{"compound": "Gd1 La3 O6", "space_group": "Pm", "method": "r2SCAN", "volume [Å³/atom]": 15.9}
{"compound": "Au1 Ba1 Sn1 Sr1", "space_group": "F-43m", "method": "r2SCAN", "volume [Å³/atom]": 33.1}
{"compound": "NaOH", "space_group": "Pnma", "method": "r2SCAN", "volume [Å³/atom]": 9.9, "lab value": "NaOH (P21/m): volume 10.98 Å³/atom (diffraction)"}
{"compound": "Os1 Th1", "space_group": "Cmcm", "method": "r2SCAN+rVV10", "volume [Å³/atom]": 22.7}
{"compound": "N2 Na1 V1", "space_group": "P41212", "method": "r2SCAN", "volume [Å³/atom]": 13.7}
{"compound": "Bi2 Cu1 La1", "space_group": "I4/mmm", "method": "r2SCAN", "volume [Å³/atom]": 26.9}
{"compound": "ZrVAs", "space_group": "I4/mmm", "method": "r2SCAN", "volume [Å³/atom]": 16.8}
{"compound": "LuCu2InO4", "space_group": "Pnnm", "method": "r2SCAN", "volume [Å³/atom]": 14.1}
{"compound": "Ga4 Ir5 Sn2", "space_group": "P4/mmm", "method": "r2SCAN", "volume [Å³/atom]": 16.9}
{"compound": "Ag2PdTiO6", "space_group": "C2/m", "method": "rev-vdW-DF2", "volume [Å³/atom]": 13.5}
{"compound": "Lu2 O4 Sr1", "space_group": "Fd-3m", "method": "r2SCAN", "volume [Å³/atom]": 15.8}
{"compound": "ilmenite-type CdGeO3", "method": "r2SCAN+rVV10", "volume [Å³/atom]": 11.2, "lab value": "CdGeO3 (C2/c): volume 13.41 Å³/atom (diffraction)"}
{"compound": "O3 Rb2 Zr1", "space_group": "Cmcm", "method": "r2SCAN", "volume [Å³/atom]": 19.6}
{"compound": "Cu3 Li1 S4 Si1", "space_group": "Pnma", "method": "r2SCAN+rVV10", "volume [Å³/atom]": 16.2}
{"compound": "Cs1 Na1 Pd4 Si4", "space_group": "Amm2", "method": "r2SCAN", "volume [Å³/atom]": 21.5}
{"compound": "Ca1 P1 Ru1", "space_group": "P4/nmm", "method": "r2SCAN", "volume [Å³/atom]": 18.5}
{"compound": "Heusler Au2ZrIn", "method": "r2SCAN", "volume [Å³/atom]": 19.4, "lab value": "volume 19.05 Å³/atom (diffraction)"}
{"compound": "Ba3 Hf1 Li2 Si3", "space_group": "Pmmn", "method": "r2SCAN+rVV10", "volume [Å³/atom]": 27.7}
{"compound": "B2 Ba1 Hf1 O6", "space_group": "R-3", "method": "r2SCAN", "volume [Å³/atom]": 13.0, "lab value": "B2 Ba1 Hf1 O6 (R3c): volume 13.00 Å³/atom (295 K, diffraction)"}
{"compound": "B1 Nd1 O3", "space_group": "P21/m", "method": "r2SCAN", "volume [Å³/atom]": 12.2, "lab value": "B1 Nd1 O3 (P-1): volume 12.10 Å³/atom (293 K, diffraction)"}
{"compound": "Hf4CS", "space_group": "Pnma", "method": "r2SCAN", "volume [Å³/atom]": 17.8}
{"compound": "B2 Fe2 Sm1", "space_group": "Fddd", "method": "PBEsol", "volume [Å³/atom]": 12.2}
{"compound": "Sb2 Te1 Th1", "space_group": "Cmcm", "method": "r2SCAN+rVV10", "volume [Å³/atom]": 30.8}
{"compound": "Ba1 F5 Pb1 Tl1", "space_group": "Ama2", "method": "r2SCAN", "volume [Å³/atom]": 21.0}
{"compound": "Si1 Te1", "space_group": "R3m", "method": "optB88-vdW", "volume [Å³/atom]": 26.4}
{"compound": "Bi2 Ca2 O9 Pb1", "space_group": "R-3", "method": "r2SCAN", "volume [Å³/atom]": 14.5}
{"compound": "As1 Ca1 Pd9", "space_group": "P4mm", "method": "r2SCAN", "volume [Å³/atom]": 16.1}
{"compound": "rocksalt LaP", "method": "r2SCAN+rVV10", "volume [Å³/atom]": 27.7, "lab value": "volume 27.34 Å³/atom (diffraction)"}
{"compound": "Cr3 Li5 O7", "space_group": "P21/m", "method": "r2SCAN", "volume [Å³/atom]": 8.5}
{"compound": "Li1 Lu1 O2", "space_group": "R-3m", "method": "r2SCAN", "volume [Å³/atom]": 11.6}
{"compound": "Cl1 Eu1 Gd2 O4", "space_group": "I-4m2", "method": "r2SCAN", "volume [Å³/atom]": 18.4}
{"compound": "Br2 C1 Sc2", "space_group": "R-3m", "method": "r2SCAN+D4", "volume [Å³/atom]": 20.1}